Simulation summary

Al1 Ba1 Ge1 H1 in P3m1, No. 156 / BLYP (remark: doubtful) / directionally averaged hole effective mass (harmonic mean): 0.267 mₑ
Ti in Fm-3m, at 8 GPa / GFN1-xTB (tight binding) / volume: 17.5 Å³ per atom; vs experiment: Ti (P63/mmc) at ambient pressure: volume 17.66 Å³/atom (diffraction)
Al4AsSb3 in P-4m2 / GW (G₀W₀@PBE) / calculated smallest direct gap: 1.489 eV
AuBaAs (gold barium arsenide) in P-6m2, No. 187 / WC / density of states N(E) averaged over approximately EF ± 0.2 eV: 0.237 states/eV per atom / Fermi velocity averaged over the Fermi surface: 2.638 10⁵ m/s